CHGNet 0.3.0 (machine-learned potential) predicts that alpha-O₂Te(001) surface (9.3 Å thick) has a specific surface energy of 0.23 J m-2.
MACE-MPA-0 (machine-learned potential) gives a neutral O vacancy (next to 1 Ir and 2 Rh) in IrO₄Rh [Cmmm, no. 65] (supercell size: 24 atoms, reference: pure elements) a formation energy of 3.44 eV.
GGA-PBE gives CdMg₂O₄Zn [P3m1, no. 156] a compression modulus of 110 GPa.
PET-OMat-S (machine-learned potential) predicts that a neutral Se vacancy (site 4 of 6) in HfPtSe₆Sn [P3m1, no. 156] (supercell size: 36 atoms, reference: pure elements) (remark: doubtful: it includes the strain energy of another functional's geometry) has a formation energy of 3.39 eV.
Measurements on Cu2GeSe3 (Cc) find a volume of 21.48 Å³/atom (293 K, diffraction). MACE-MPA-0 (machine-learned potential) predicts that orthorhombic Cu₂GeSe₃ has a mean atomic volume of 22.2 Å³/atom.
LDA gives a sheet of GeBi2Te4 [R-3m] (1 layer) an IP of 5.32 eV.
r²SCAN predicts that FeNi(112̄0) surface [P6̄m2, no. 187] (8.6 Å thick) has a work function Φ of 4.15 eV.
GGA-PBEsol predicts that t-HfO₂(100) surface (7.1 Å thick) has a specific surface energy of 1.21 J m-2.
LDA gives a two-dimensional crystal of 1T-Se₂Ti [P3̄m1, no. 164] (N = 5 layers) a density of states within about 0.2 eV of the Fermi energy of 0.311 states/eV per atom.
HSE06@PBE predicts that Al₃As₂P(100) surface [I4̄m2, no. 119] (9.9 Å thick) has a conduction band minimum below the vacuum level of 4.38 eV.
GGA-PBE predicts that a neutral Sn vacancy in PbSnTa₆ [Pm3̄, no. 200] (supercell size: 32 atoms, reference: pure elements) (remark: doubtful: it includes the strain energy of another functional's geometry) has a formation energy of 3.90 eV.
GGA-PBEsol predicts that ordered Sn₀.₅Ge₀.₅S₂ [I4̄, no. 82] has a harmonic mean of the directional hole effective masses of 0.549 m₀.
GGA-PBEsol gives a sheet of HfPtS4 [P2/m] (2 layers) an IP of 6.16 eV.
MACE-MPA-0 (machine-learned potential) gives a neutral native O interstitial in rutile-type O₂Zr (24-atom simulation cell, O-rich chemical potentials) a formation energy of 1.30 eV.
Measurements on Ag (Fm-3m) find a mean surface energy of 1.14 J/m². EAM (force field) predicts that the (0001) surface of hcp Ag [P63/mmc] (7.0 Å film) has a specific surface energy of 0.85 J m-2.
GGA-PBE predicts that CuAu-ordered In₀.₅Ga₀.₅Sb has a mean atomic volume of 33.2 Å³/atom.